Formula; Space group; Case; measured; Theory; V/N [Å^3/atom]
TaTiCN; R3m, rhombohedral; -; -; DFT-PBE; 10.5
Mn6PtNiN2; P4/mmm; +1.2% biaxial strain in the (001) plane; -; PET-OMat-S (machine-learned potential); 12.0
ordered Si₀.₅Ge₀.₅; P6₃mc, hexagonal; (112̄0) biaxial strain, ε = -3%; -; GFN1-xTB (tight binding); 22.3
high-temperature clinopyroxene CrLiSi₂O₆; -; ferromagnetic; CrLiSi2O6 (C2/c): volume 10.15 Å³/atom (335 K, diffraction); DFT-r2SCAN; 10.2
Si₅CGe₄; I4̄m2, tetragonal; -; -; PET-OMAD-S (machine-learned potential); 18.5
CrNaSe₂; R3̄m, rhombohedral; -; volume 20.50 Å³/atom (300 K, diffraction); DFT-PBE; 21.1
h-BN; -; (0001) biaxial strain, ε = +0.5%; unstrained BN (P63/mmc): volume 9.04 Å³/atom (diffraction); rev-vdW-DF2; 9.0
Li3Hg; Fm-3m; -; volume 17.65 Å³/atom (diffraction); MACE-MPA-0 (machine-learned potential); 17.7
WTaN₂; Cm, monoclinic; (001) biaxial strain, ε = +1.6%; -; DFT-PBEsol; 12.2
cubic ZrPbO₃; -; -; ZrPbO3 (Pbam): volume 14.25 Å³/atom (300 K, diffraction); DFT-PBEsol; 14.2
SrPbCrNbO6; F-43m; -1.5% biaxial strain in the (001) plane; -; DFT-PBE; 12.4
ordered Sn₀.₂₅Si₀.₇₅O₂; P2/m, monoclinic; -; -; PET-OMAD-S (machine-learned potential); 8.9